Simulation summary

r²SCAN predicts that BiGaF6 (R-3) has a shear modulus G of 20.7 GPa, a modulus of elasticity in tension of 46.2 GPa, a Poisson coefficient of 0.12, a density ρ of 5.61 g/cm³, an incompressibility K of 16.8 GPa and an A^U of 6.3.
r²SCAN predicts that Mn5Ru3 (Cmmm) has a shear modulus G of 88.3 GPa, a modulus of elasticity in tension of 223 GPa, a Poisson coefficient of 0.27, a density ρ of 8.87 g/cm³, an incompressibility K of 158 GPa and an A^U of 1.4.
r²SCAN predicts that RhTa3 (Pm-3n) has a shear modulus G of 118 GPa, a modulus of elasticity in tension of 304 GPa, a Poisson coefficient of 0.29, a density ρ of 15.8 g/cm³, an incompressibility K of 238 GPa and an A^U of 0.62.
r²SCAN gives BaZn2AlSi (I4mm) a shear modulus G of 41.4 GPa, a modulus of elasticity in tension of 101 GPa, a Poisson coefficient of 0.21, a density ρ of 5.00 g/cm³, an incompressibility K of 58.7 GPa and an A^U of 0.46.
r²SCAN predicts that La2CuZn3 (Pmm2) has a shear modulus G of 17.2 GPa, a modulus of elasticity in tension of 47.0 GPa, a Poisson coefficient of 0.37, a density ρ of 6.73 g/cm³, an incompressibility K of 55.2 GPa and an A^U of 1.6.
r²SCAN predicts that Cu2HgS2SiTe2 (C2) has a shear modulus G of 26.3 GPa, a modulus of elasticity in tension of 69.2 GPa, a Poisson coefficient of 0.32, a density ρ of 6.01 g/cm³, an incompressibility K of 63.5 GPa and an A^U of 0.90.
r²SCAN gives V9S8 (P1) a shear modulus G of 48.2 GPa, a modulus of elasticity in tension of 116 GPa, a Poisson coefficient of 0.20, a density ρ of 4.23 g/cm³, an incompressibility K of 64.3 GPa and an A^U of 0.67.
r²SCAN predicts that O17Sc4Si5Sr (P2_1/m) has a shear modulus G of 67.7 GPa, a modulus of elasticity in tension of 174 GPa, a Poisson coefficient of 0.29, a density ρ of 3.53 g/cm³, an incompressibility K of 135 GPa and an A^U of 0.42.
r2SCAN+rVV10 gives BaSrAg2Bi2 (P-3m1) a shear modulus G of 26.9 GPa, a modulus of elasticity in tension of 66.5 GPa, a Poisson coefficient of 0.24, a density ρ of 7.67 g/cm³, an incompressibility K of 38.4 GPa and an A^U of 0.60.
r²SCAN gives NiRhP (P4/nmm) a shear modulus G of 89.0 GPa, a modulus of elasticity in tension of 237 GPa, a Poisson coefficient of 0.33, a density ρ of 9.00 g/cm³, an incompressibility K of 234 GPa and an A^U of 0.21.
r²SCAN gives Si3Ti5 (P6_3/mcm) a shear modulus G of 103 GPa, a modulus of elasticity in tension of 250 GPa, a Poisson coefficient of 0.22, a density ρ of 4.38 g/cm³, an incompressibility K of 147 GPa and an A^U of 0.09. As measured, it has a shear modulus of 96 GPa (single crystal, Hill average of elastic constants measured by resonance), a Young's modulus of 268 GPa (nanoindentation), a Poisson's ratio of 0.22 (hexagonal D88 (Mn5Si3 type), single crystal, derived from measured single-crystal elastic constants), a density of 4.32 g/cm³ (hexagonal, X-ray density) and a bulk modulus of 140 GPa (single crystal, Hill average of elastic constants measured by resonance).
r²SCAN predicts that GdYO2 (P63/mmc) has a shear modulus G of 52.6 GPa, a modulus of elasticity in tension of 136 GPa, a Poisson coefficient of 0.29, a density ρ of 6.30 g/cm³, an incompressibility K of 106 GPa and an A^U of 0.31.
r²SCAN gives Ba2HfO2S2 (I4/mmm) a shear modulus G of 48.9 GPa, a modulus of elasticity in tension of 122 GPa, a Poisson coefficient of 0.25, a density ρ of 6.20 g/cm³, an incompressibility K of 75.4 GPa and an A^U of 1.4.
r²SCAN gives BaBi2Ca2O7 (I4/mmm) a shear modulus G of 43.4 GPa, a modulus of elasticity in tension of 115 GPa, a Poisson coefficient of 0.33, a density ρ of 6.48 g/cm³, an incompressibility K of 110 GPa and an A^U of 0.50.
r²SCAN predicts that PPd6 (P2_1/c) has a shear modulus G of 30.7 GPa, a modulus of elasticity in tension of 86.6 GPa, a Poisson coefficient of 0.41, a density ρ of 10.6 g/cm³, an incompressibility K of 163 GPa and an A^U of 1.6.
r2SCAN+rVV10 gives AgBiK2 (Cmcm) a shear modulus G of 9.4 GPa, a modulus of elasticity in tension of 24.2 GPa, a Poisson coefficient of 0.29, a density ρ of 4.72 g/cm³, an incompressibility K of 18.9 GPa and an A^U of 1.7.